Computed values

crystal  space group  system  expt.  functional  remark  result
ZnPI  Cmcm  -  -  rVV10  -  formation energy -0.5 eV per atom
Al₂LiRh  Fm3̄m  -  -  GGA-PBEsol  -  electron-phonon coupling constant λ 0.380; electrons' mean free path at 300 K 10.62 nm
HfSn3S3Se5  P3m1  -  -  r²SCAN+rVV10  -  hole mass (harmonic mean over directions) 0.603 m_e
BaInIrTi  F4̄3m  -  -  PET-OMat-S (machine-learned potential)  doubtful: the cell is unstable against strain in DFT  elastic constant C11 93.59 GPa; elastic constant C12 73.65 GPa; elastic constant C44 -163.2 GPa
CuLaNiZn  R3m  -  -  PET-OMat-S (machine-learned potential)  -  bulk modulus 70 GPa
high-pressure clinoenstatite (MgO₃Si)  -  biaxial ε_∥ = -2.25%, (001) plane  -  HSE06 hybrid DFT  -  longest distance from O to its first shell of neighbours 1.678 Å; strain normal to the (001) plane 0.866 %
CoRuSi₃V  R3m  biaxial ε_∥ = +1%, (0001) plane  -  SevenNet-0 (machine-learned potential)  -  volume 14 Å³ per atom
Zn2SeCl2  P-3m1  on the lattice of Zn2SCl2  -  LDA+U  -  computed band gap 0.5 eV
Al₃AsP₂  I4̄m2  under 3 GPa  -  r2SCAN meta-GGA  -  change in volume -3.208 %
MgP2  I4122  -  -  DFT-LDA  -  computed smallest direct gap 1.184 eV
moganite (SiO2)  C2/c  +0.5% biaxial strain in the (010) plane  unstrained SiO2 (amorphous, fused quartz fiber): density = 2.2 g/cm³  r2SCAN meta-GGA  -  lattice constant a 13.86 Å; lattice constant b 4.870 Å; lattice constant c 8.755 Å; density 2.601 g/cm³; mean distance to the nearest neighbour 1.612 Å; shortest distance from O to its first shell of neighbours 1.611 Å
zinc-blende GeSi  -  uniaxial [001] strain of +3.6%, laterally clamped  -  DFT-LDA  -  energy relative to the unstrained cell 11.78 meV/atom; uniaxial stress, positive in tension 4.977 GPa
In₂IrMg₄Pd  P6̄m2  -  -  optB88-vdW  -  computed band gap 0.0 eV
GeSiZr₄  I422  biaxial ε_∥ = -4.5%, (100) plane  -  HSE06 hybrid DFT  -  lowest optical phonon at the zone centre (negative if imaginary) 136.0 cm⁻¹
rhombohedral perovskite AlLaO₃  -  +2.25% shear deformation between [11̄00] and [112̄0]  -  r2SCAN meta-GGA  without LO-TO splitting  highest zone-center phonon frequency 766 cm⁻¹
As₂Ga₂InN  Imm2  -  -  PET-OMAD-S (machine-learned potential)  -  lowest optical phonon at the zone centre (negative if imaginary) 55.09 cm⁻¹
Al₂GaZr  I4/mmm  -  -  GGA-PBEsol  -  density of states within about 0.2 eV of the Fermi level 0.310 states/eV per atom; mean Fermi velocity 6.672 10⁵ m/s; shear modulus (Hill average) 83.65 GPa; Young's modulus (Hill average) 200.3 GPa; elastic constant C11 193.9 GPa; elastic constant C12 107.2 GPa
HfS2  Fd-3m  -  HfS2 (P-3m1): highest zone-centre phonon = 336 cm⁻¹ (single crystal, Raman scattering)  r²SCAN+D3(BJ)  without LO-TO splitting  highest zone-center phonon frequency 341 cm⁻¹
In4Te3S  Pm  -  -  PET-MAD-S 1.6 (machine-learned potential)  doubtful: it relaxed to a cell whose proportions differ from the given one's by over 8%  formation energy -0.5 eV per atom
LuScSe2O6F2  Pm  -  -  r2SCAN meta-GGA  -  volume 15 Å³ per atom
N₃Ti₂Y  I4/mmm  -  -  GGA-PBEsol  -  formation energy -1.7 eV per atom
Mg₃Si₂Zn  Pn3̄m  -  -  PET-OMat-S (machine-learned potential)  -  shear modulus (Hill average) 38.18 GPa; Young's modulus (Hill average) 93.90 GPa; highest zone-centre vibration of the computed cell 332.1 cm⁻¹; energy of mixing from Mg2Si and Zn2Si in the Fm-3m structure 11.61 meV/atom; Poisson's ratio (Hill average) 0.230; longitudinal speed of sound in a polycrystal 6.424 km/s
Hf₂RhZr  P4/mmm  uniaxial [110] strain of +1.6%, laterally clamped  -  r2SCAN meta-GGA  -  mean distance to the nearest neighbour 2.889 Å; shortest distance from Zr to its first shell of neighbours 3.116 Å; longest distance from Zr to its first shell of neighbours 3.677 Å
infinite-layer SrCuO2  P4/mmm  -  SrCuO2 (Cmcm): highest zone-centre phonon = 580 cm⁻¹ (single crystal, polarized far-infrared reflectivity fit)  SOGGA  without LO-TO splitting  highest zone-center phonon frequency 525 cm⁻¹
Ca₂Sb  P4/nmm  -  -  vdW-DF-cx  doubtful: it includes the strain energy of another functional's geometry  formation energy -0.9 eV per atom
BGaP₂  P4̄m2  uniaxial strain ε = -0.5% along [001]  -  r2SCAN meta-GGA  -  mean transverse strain 0.126 %
Al₄As₃Ga₂P₃  P3m1  -  -  GGA-PBEsol  -  volume 22 Å³ per atom
Al₄Ru₂Sc₃Ti₃  I4/mmm  -  -  vdW-DF  -  volume 18 Å³ per atom
Sc6Bi2SbS3  C2/m  +1.6% uniaxial strain along [010], other dimensions held  -  GGA-PBEsol  -  density of states within about 0.4 eV of the Fermi level 0.535 states/eV per atom; energy relative to the unstrained cell 2.270 meV/atom; uniaxial stress, positive in tension 2.106 GPa
HfMg₂O₆Ti  R3  -  -  r2SCAN meta-GGA  doubtful  mean electron effective mass 4.15 electron masses
HfMo  Cmm2  -  -  MS2  -  computed band gap 0.0 eV
RbBa2TaO5  Immm  on the lattice of RbSr2TaO5  -  GGA-PBEsol  without LO-TO splitting  highest zone-center phonon frequency 764 cm⁻¹